DFT results

compound & space group & functional & volume [Å³ per atom] & expt. \\
\hline
Zr6Mn2N7 & P4/mmm, no. 123 & r2SCAN meta-GGA & 12.4 & - \\
CrPbRb2Br6 & P-1, no. 2 & r2SCAN+rVV10 & 32.2 & - \\
AlCuSiSe4 & P222, no. 16 & HSEsol & 22.2 & - \\
Rh2NaH6 & P-6m2, no. 187 & r2SCAN meta-GGA & 12.0 & - \\
FeNi2LiO4 & I4/mmm, no. 139 & r2SCAN+U & 9.0 & - \\
PtCoF6 & R-3, no. 148 & DFT (PBE) & 13.2 & volume 12.46 Å³/atom (diffraction) \\
barium iron molybdenum oxide (Ba2FeMoO6) & P4/mmm, no. 123 & r2SCAN meta-GGA & 13.2 & Ba2FeMoO6 (Fm-3m): volume 13.13 Å³/atom (diffraction) \\
Al2BeC2 & P63mc, no. 186 & DFT (PBE) & 10.2 & - \\
Be4OF6 & C2, no. 5 & r2SCAN meta-GGA & 9.6 & - \\
LuTa4B5 & Imma & DFT (PBE) & 12.5 & - \\
FeP2O7 & C2, no. 5 & r2SCAN+U & 11.5 & - \\
BaC6 & P63/mmc & r2SCAN+rVV10 & 12.1 & - \\
La2Fe2Si2C & C2/m & r2SCAN meta-GGA & 18.3 & - \\
TiCu2Rb2S4 & P42/mcm, no. 132 & r2SCAN meta-GGA & 23.1 & volume 22.95 Å³/atom (153 K, diffraction) \\
Ag(HF2)F2 & C2/m & r2SCAN meta-GGA & 11.8 & - \\
Ni2CaAs2 & I4/mmm, no. 139 & r2SCAN+rVV10 & 16.1 & - \\